Task: estimate the revPBE0 result for POF [Pna2$_1$].
Answer: calculated bandgap 5.67 eV

Task: estimate the HSE result for Cs$_4$Na$_4$PoTe$_3$ [I4mm].
Answer: density 4.064 g/cm^3, avg. NN distance r$_{NN}$ 3.438 Å, lattice parameter a 7.576 Å, unit-cell parameter c 17.30 Å, average distance from Po to its 4 nearest neighbors 3.237 Å and average distance from Te to its 4 nearest neighbors 3.177 Å

Task: estimate the DD-r2SCANH result for monoclinic Zn2HgBeMg2Te6 [C2, No. 5].
Answer: calculated minimum direct band gap 2.391 eV

Task: estimate the PET-MAD-S 1.6 (machine-learned potential) result for TiIrGe [F-43m].
Answer: bulk elastic modulus 150 GPa

Task: estimate the LDA result for SrMg$_2$SnSi [I4mm].
Answer: cell volume per atom 24.1 Å³ per atom

Task: estimate the GGA-PBEsol result for Hf2SnNbO8 [Cmm2].
Answer: formation energy per atom -2.80 eV/atom

Task: estimate the HSEsol result for Ca$_2$ZnNi$_2$ [Immm] (+1.6% biaxial strain in the (100) plane, other dimensions held).
Answer: lowest optical phonon frequency at Γ (imaginary shown as negative) 85.47 cm^-1

As measured, PtGe2 (Pnnm) has a volume of 17.39 Å³/atom (diffraction).
Task: estimate the PET-MAD-S 1.6 (machine-learned potential) result for platinum digermanide [Pnnm].
Answer: cell volume per atom 17.8 Å³ per atom